Computed values

- MoReS4, two-dimensional crystal, both in-plane lattice constants changed by -1.6%: DFT-PBE (remark: without LO-TO splitting) maximum zone-center phonon frequency (no LO-TO splitting) 403 1/cm
- tetragonal N6Sc5Y (space group P4/mmm): DFT-PBEsol (remark: without LO-TO splitting) maximum zone-center phonon frequency (no LO-TO splitting) 609 1/cm
- LaLuF6 (space group P2/m): DFT-PBE (remark: doubtful; without LO-TO splitting) maximum zone-center phonon frequency (no LO-TO splitting) 440 1/cm
- ordered GeS0.5Se0.5, two-dimensional crystal, both in-plane lattice constants changed by +4.8%: WC (remark: without LO-TO splitting) maximum zone-center phonon frequency (no LO-TO splitting) 320 1/cm
- zinc-blende aluminium antimonide: DFT-PBE (remark: without LO-TO splitting) maximum zone-center phonon frequency (no LO-TO splitting) 305 1/cm [lab value: highest zone-centre phonon = 319 cm⁻¹ (infrared reststrahlen reflectivity)]
- rock-salt hafnium(IV) carbide (space group Fm-3m), uniaxial ε_[001] = -3%, ε⊥ = 0: MACE-MPA-0 (machine-learned potential) (remark: without LO-TO splitting) maximum zone-center phonon frequency (no LO-TO splitting) 478 1/cm
- orthorhombic CaO6PbZr2 (space group Pmm2): MACE-MPA-0 (machine-learned potential) (remark: without LO-TO splitting) maximum zone-center phonon frequency (no LO-TO splitting) 713 1/cm
- rhombohedral Hg2S4SeZn3 (space group R3m): Stillinger-Weber (force field) (remark: without LO-TO splitting) maximum zone-center phonon frequency (no LO-TO splitting) 453 1/cm